CdPb<sub>3</sub>S<sub>4</sub> [No. 47]; rSCAN; directionally averaged hole effective mass (harmonic mean) 0.121 m₀
Cu<sub>2</sub>AuI<sub>3</sub> [No. 156], under uniaxial strain of +2.4% in the [11-20] direction; GGA-PBEsol; directionally averaged hole effective mass (harmonic mean) 0.303 m₀; ΔE vs. the undeformed cell 1.500 meV/atom; uniaxial normal stress (compression negative) 0.728 GPa
willemite-II Si<sub>3</sub>N<sub>4</sub>, applied [001]–[110] shear of +1.12%; r²SCAN+D4 (remark: doubtful); directionally averaged hole effective mass (harmonic mean) 1.291 m₀
WMo3Te8 [Pmm2]; DFT-LDA; directionally averaged hole effective mass (harmonic mean) 1.408 m₀
ordered In<sub>0.5</sub>Ga<sub>0.5</sub>S<sub>0.375</sub>Se<sub>0.625</sub> [No. 156]; PBE+D3; directionally averaged hole effective mass (harmonic mean) 0.254 m₀
Sn<sub>2</sub>CdO<sub>3</sub> [No. 12], under uniaxial strain of -2.4% in the [010] direction; r²SCAN+D3(BJ)-ATM; directionally averaged hole effective mass (harmonic mean) 1.479 m₀; ΔE vs. the undeformed cell 5.095 meV/atom; uniaxial normal stress (compression negative) -3.920 GPa
ScBiO<sub>3</sub> [No. 62], +3% axial strain along [100] at fixed cross-section; GGA-PBEsol (remark: doubtful); directionally averaged hole effective mass (harmonic mean) 1.062 m₀
InAl5Sb6 [Pmm2]; GGA-PBE; directionally averaged hole effective mass (harmonic mean) 0.175 m₀
ordered Sn<sub>0.25</sub>Ge<sub>0.75</sub>O<sub>2</sub> [No. 71]; PBE+D3; directionally averaged hole effective mass (harmonic mean) 1.337 m₀
PbAg<sub>2</sub>PI [No. 156]; rev-vdW-DF2; directionally averaged hole effective mass (harmonic mean) 0.333 m₀; G<sub>VRH</sub> 15.55 GPa; aggregate Young's modulus Y (VRH) 41.44 GPa; C<sub>11</sub> 67.60 GPa; C<sub>12</sub> 31.61 GPa
Hf<sub>2</sub>GeO<sub>6</sub> [No. 71]; GGA-PBE (remark: doubtful); directionally averaged hole effective mass (harmonic mean) 1.032 m₀
tetragonal BaO<sub>2</sub> [No. 139], applied [001]–[100] shear of +3.6%; GGA-PBE; directionally averaged hole effective mass (harmonic mean) 2.950 m₀; ΔE vs. the undeformed cell 1.941 meV/atom; σ<sub>shear</sub> 1.031 GPa
ScInAl2O6 [P-3m1]; GGA-PBE; directionally averaged hole effective mass (harmonic mean) 1.553 m₀
Mo2S3Te [Imm2], -0.8% uniaxial strain along [100]; DFT-LDA (remark: doubtful: the gap is so narrow that the bands may be inverted); directionally averaged hole effective mass (harmonic mean) 1.666 m₀
Ga<sub>2</sub>CdS<sub>4</sub> [No. 227], under uniaxial strain of +1.2% in the [001] direction; GGA-PBEsol (remark: doubtful); directionally averaged hole effective mass (harmonic mean) 0.667 m₀; vs observed: unstrained Ga2CdS4 (I-4): hole mass 0.59 m_e (single crystal, 10 K, analysis of measured exciton spectra)
LiBSe2 [Cm]; GGA-PBE (remark: doubtful: it relaxed to a cell whose proportions differ from the given one's by over 8%); directionally averaged hole effective mass (harmonic mean) 0.497 m₀
W<sub>2</sub>AlLiO<sub>8</sub> [No. 3]; mBJ (remark: doubtful); directionally averaged hole effective mass (harmonic mean) 3.040 m₀
Ca<sub>2</sub>OI<sub>2</sub> [No. 65]; GGA-PBE (remark: doubtful); directionally averaged hole effective mass (harmonic mean) 0.510 m₀
monoclinic NaN<sub>3</sub>, external pressure of 3 GPa; PBEsol+D3(BJ); directionally averaged hole effective mass (harmonic mean) 2.275 m₀
SiO2 [Ima2], +0.8% biaxial strain in the (001) plane; GGA-PBEsol (remark: doubtful); directionally averaged hole effective mass (harmonic mean) 3.810 m₀
GaScLa<sub>2</sub>O<sub>6</sub> [No. 123]; GGA-PBEsol (remark: doubtful); directionally averaged hole effective mass (harmonic mean) 0.773 m₀
RbAgBrI [R3m]; PBE+D3(BJ); directionally averaged hole effective mass (harmonic mean) 0.862 m₀
TaHf<sub>2</sub>ScO<sub>8</sub> [No. 82]; GGA-PBE; directionally averaged hole effective mass (harmonic mean) 1.742 m₀
ordered In<sub>0.5</sub>GaAl<sub>0.5</sub>O<sub>3</sub> [No. 146], under uniaxial strain of +3% in the [0001] direction; GGA-PBEsol (remark: doubtful); directionally averaged hole effective mass (harmonic mean) 1.517 m₀
defect chalcopyrite Al<sub>2</sub>CdTe<sub>4</sub> [No. 82]; DFT-LDA; directionally averaged hole effective mass (harmonic mean) 0.267 m₀
GaCuSSe [No. 9], biaxially strained by +2.4% in the (100) plane, cell otherwise fixed; AM05+U; directionally averaged hole effective mass (harmonic mean) 0.314 m₀; ΔE vs. the undeformed cell 11.18 meV/atom; ⟨σ<sub>∥</sub>⟩ (tension positive) 3.600 GPa
Mg<sub>2</sub>PBr [No. 187], applied [1-100]–[11-20] shear of +1.5%; GGA-PBEsol; directionally averaged hole effective mass (harmonic mean) 0.882 m₀; ΔE vs. the undeformed cell 0.068 meV/atom; σ<sub>shear</sub> 0.056 GPa
CdF2, sheet; DFT-LDA; directionally averaged hole effective mass (harmonic mean) 1.522 m₀
GaAlPAs [P3m1], +1% biaxial strain in the (0001) plane, other dimensions held; GLLB-SC; directionally averaged hole effective mass (harmonic mean) 0.244 m₀
CdCaF<sub>4</sub> [No. 123], -1.6% (100) biaxial strain; revPBE; directionally averaged hole effective mass (harmonic mean) 2.035 m₀
CdCs<sub>2</sub>Se<sub>2</sub>O<sub>6</sub> [No. 166], biaxially strained by +1.5% in the (10-10) plane, cell otherwise fixed; DFT-LDA (remark: doubtful); directionally averaged hole effective mass (harmonic mean) 2.042 m₀
Sn3GeS8 [P2/m]; rev-vdW-DF2; directionally averaged hole effective mass (harmonic mean) 0.892 m₀